We ran PBEsol on monoclinic SrTeV2O8 (C2/m, monoclinic) and found that its onset of strong absorption (10 per μm) is 2.086 eV, its reflectance at 589 nm is 26.53 %, its refractive index at 589 nm is 3.024 and its refractive index at 193 nm is 2.086.
We ran r2SCAN on Te substituting for Ga in chalcopyrite AgGaS2 (I-42d) (1 in 8) and found that its net spin moment of the cell is 1 μB and its largest spin moment on one atom is 0.252 μB.
We ran mBEEF on tetragonal Ru3NbTi2 (P4/mmm, tetragonal) and found that its formation energy is -0.7 eV/atom.
When a film with its surfaces parallel to the (11-20) planes of GaAuZr (thickness ≈ 9 Å, Zn substituted for the outermost Au) is calculated with LDA, the work function is 4.3 eV.
When Ga substituting for Zn in MgZnO2 (P4/nmm) (1 in 8) is calculated with HSE06, the calculated widest gap near the Fermi level is 3.121 eV and the calculated gap between filled and empty levels is 0.000 eV. When MgZnO2 (alloy, P63mc) is measured, the band gap is 4.5 eV (film).
We ran HSE06 on the (001) surface of orthorhombic Co6Fe5Si (Immm, orthorhombic) (17.7 Å thick film) and found that its calculated band gap is 0.0 eV.
We ran HSE06 on MoCo2Ni (I-4m2) and found that its calculated band gap is 0.0 eV.
We ran HSE06 on the (100) surface of tetragonal Hf2CN (P4/nmm, tetragonal) (9.7 Å thick film) and found that its calculated band gap is 0.0 eV.
When the neutral Sb self-interstitial (Sb(i)) in tetragonal Ga4As3Sb (I-42m, tetragonal) (supercell size: 32 atoms) is calculated with HSE06, the calculated gap between filled and empty levels is 0.000 eV.
We ran r2SCAN on Ir replacing Zn (IrZn) in trirutile zinc tantalate (1/4 substitution) (remark: doubtful) and found that its substitution energy is 4.1 eV.
We ran r2SCAN+rVV10 on the (010) surface of orthorhombic PtRhGe2 (Pmn21, orthorhombic) (11.1 Å thick film) and found that its work function is 4.9 eV.
We ran HSE06 on neutral Zr on the Sb site (ZrSb) in tetragonal ZrSc3Sb2 (P-4m2, tetragonal) (relative to the pure elements, supercell of 24 atoms) (remark: doubtful: it includes the strain energy of another functional's geometry) and found that its formation energy is 4.4 eV.
When the (101) surface of tetragonal GaZr4Si (P4/mcc, tetragonal) (6.2 Å thick film) is calculated with r2SCAN+SOC, the density of states within about 0.2 eV of the Fermi level is 0.911 states/eV per atom.
When monoclinic Zn2Hg2S3Se (Cm, monoclinic) is calculated with r2SCAN, the hole mass (harmonic mean over directions) is 0.251 m_e, the shear modulus (Hill average) is 21.62 GPa, the Young's modulus (Hill average) is 58.30 GPa, the Poisson's ratio (Hill average) is 0.349, the longitudinal speed of sound in a polycrystal is 3.853 km/s and the transverse speed of sound in a polycrystal is 1.858 km/s.
When trigonal Be2MgN2 (P-3m1, trigonal) is calculated with PBEsol, the formation energy is -1.1 eV/atom.
When WRuCu2Al6 (Amm2) is calculated with PET-OMAD-S (machine-learned potential), the lowest optical phonon at the zone centre (negative if imaginary) is 57.22 cm⁻¹.
We ran PBEsol on the (110) surface of RaTe (Fm-3m) (12.6 Å film) and found that its ionization energy is 3.8 eV.
We ran LDA on Te replacing Sb (TeSb) in orthorhombic Al8PAs6Sb (Pmm2, orthorhombic) (1/4 substitution) (remark: doubtful: it includes the strain energy of another functional's geometry) and found that its substitution energy is 0.2 eV.
We ran PET-MAD-S 1.6 (machine-learned potential) on neutral N on the C site (NC) (next to 2 Hf and 4 Ta) in orthorhombic Ta2Hf2C3N (Pmmm, orthorhombic) (relative to the pure elements, supercell of 32 atoms) and found that its formation energy is -0.9 eV.
We ran HSE06 on the (110) surface of tetragonal Al4CuCoRu2 (P4mm, tetragonal) (4.2 Å thick film) (remark: doubtful) and found that its work function is 4.7 eV.
When a neutral As interstitial in In2Al3PAs4 (I-4m2) (30-atom cell) is calculated with HSE06, the calculated widest gap near the Fermi level is 0.780 eV and the calculated gap between filled and empty levels is 0.000 eV.
When As replacing N (AsN) (next to 4 In) in tetragonal GaInN2 (P-4m2, tetragonal) (1/16 substitution) is calculated with PBE0-1/3, the calculated widest gap near the Fermi level is 1.888 eV and the calculated gap between filled and empty levels is 1.888 eV. Measurements on In0.5Ga0.5N (alloy, wurtzite, P63mc) find a band gap of 1.75 eV (film, 295 K, optical absorption).
When the (110) surface of tetragonal Ni4CoFe5 (P4/m, tetragonal) (7.9 Å thick film) is calculated with r2SCAN+rVV10, the calculated band gap is 0.0 eV.
We ran PBEsol on the (100) surface of monoclinic Zn8PdCa3 (C2/m, monoclinic) (4.4 Å thick film) and found that its surface energy is 0.9 J/m2.